First-principles data

[PBEsol] HfSiO4 (Cmmm), under +1.5% shear between [010] and [100] (remark: without LO-TO splitting): ω_max(Γ) = 852 cm-1 [experiment: unstrained HfSiO4 (I41/amd): highest zone-centre phonon = 1022 cm⁻¹ (powder, Raman spectroscopy)]
[PBEsol] InGa3As4 (P-43m), -2.4% biaxial strain in the (001) plane (remark: doubtful): energy relative to the unstrained structure = 9.270 meV per atom
[PBE] HfGeO4 (P-4m2), on the lattice of HfSnO4: hole conductivity effective mass (directional harmonic mean) = 1.633 m0
[RPBE] wurtzite GaAs, (0001) in-plane biaxial strain of +1.5%, no out-of-plane cell relaxation: energy relative to the unstrained structure = 4.186 meV per atom, average in-plane stress (tensile positive) = 1.952 GPa
[HSE06] Sb2SeTe2, isolated sheet, in-plane εxx = εyy = +1.2%: calculated energy band gap = 0.90 eV
[PET-OMat-S (machine-learned potential)] InBNAs (R3m): incompressibility = 110 GPa
[PBE] SiCO4 (P6_3mc): calculated smallest valence-to-conduction band gap at the same k-point = 5.759 eV
[PBE] ZrSi3O8 (R3m), under an applied pressure of 2 GPa: a-axis length = 5.431 angstrom, lattice parameter c = 28.01 angstrom, density ρ = 2.113 g/cm³, mean nearest-neighbour distance = 1.640 angstrom, shortest bond length from Si to its first coordination sphere = 1.601 angstrom, longest Si–neighbour distance in the first coordination sphere = 1.645 angstrom
[rev-vdW-DF2] Pb2OS (P-4m2): formation energy from the elements = -0.61 eV atom⁻¹
[PBE] MnZrO3 (R3c), ε_biax = -3% in the (0001) plane: volume per atom = 11.9 Å3/atom
[GFN1-xTB (tight binding)] zinc-blende GaP, under +3% shear between [110] and [001]: lowest optical phonon frequency at Γ (imaginary shown as negative) = 291.9 cm-1
[PBEsol] Sc2GaAlO6 (Cm), under uniaxial strain of -1.5% in the [100] direction: energy relative to the unstrained structure = 0.851 meV per atom, uniaxial stress (tension positive) = -1.240 GPa
[PBE] Mg3ZnSn2O8 (R-3m), under uniaxial strain of +1.6% in the [0001] direction: calculated smallest valence-to-conduction band gap at the same k-point = 1.362 eV
[PET-OMat-S (machine-learned potential)] Li8PtO6 (R-3), under an applied pressure of 10 GPa: volume per atom = 7.9 Å3/atom
[PET-OMAD-S (machine-learned potential)] NiSe (Fm-3m): Voigt–Reuss–Hill shear modulus = 35.27 GPa, modulus of elasticity (Hill average) = 96.98 GPa, single-crystal elastic constant C11 = 258.5 GPa, single-crystal elastic constant C12 = 64.31 GPa, single-crystal elastic constant C44 = 15.02 GPa, ν (Hill average) = 0.375
[RPBE] cinnabar CdTe (P3_121), in the HgTe lattice: calculated energy band gap = 0.38 eV [experiment: unstrained CdTe (F-43m): band gap = 1.45 eV (298 K)]
[PET-MAD-S 1.6 (machine-learned potential)] Cs2NaI3 (P-3m1): volume per atom = 48.3 Å3/atom
[MACE-MPA-0 (machine-learned potential)] Cd2Hg2S3Se (P3m1): incompressibility = 46 GPa
[vdW-DF2] MgCoO2 (R-3m), at 6 GPa: magnetization M = 0.75 μB/atom
[PBEsol+U] HfO2 (P4_2/nmc): calculated energy band gap = 4.64 eV [experiment: HfO2 (phase not stated): band gap = 6.0 eV (gate dielectric)]
[PBEsol] LiScHf2O6 (Pmm2): formation energy from the elements = -3.20 eV atom⁻¹
[r²SCAN] wurtzite AlSb: calculated energy band gap = 1.31 eV [experiment: AlSb (cubic, F-43m): band gap = 1.62 eV (298 K)]
[r2SCAN+D3(BJ)] trigonal Te (P3121) (remark: without LO-TO splitting): ω_max(Γ) = 137 cm-1 [experiment: highest zone-centre phonon = 144 cm⁻¹ (crystalline tellurium (helical chains), Raman spectroscopy)]
[HSE06@PBE] CaSnO3 (R-3), -0.5% uniaxial strain along [0001]: calculated energy band gap = 4.72 eV [experiment: unstrained CaSnO3 (R-3): band gap = 4.4 eV (powder, optical absorption)]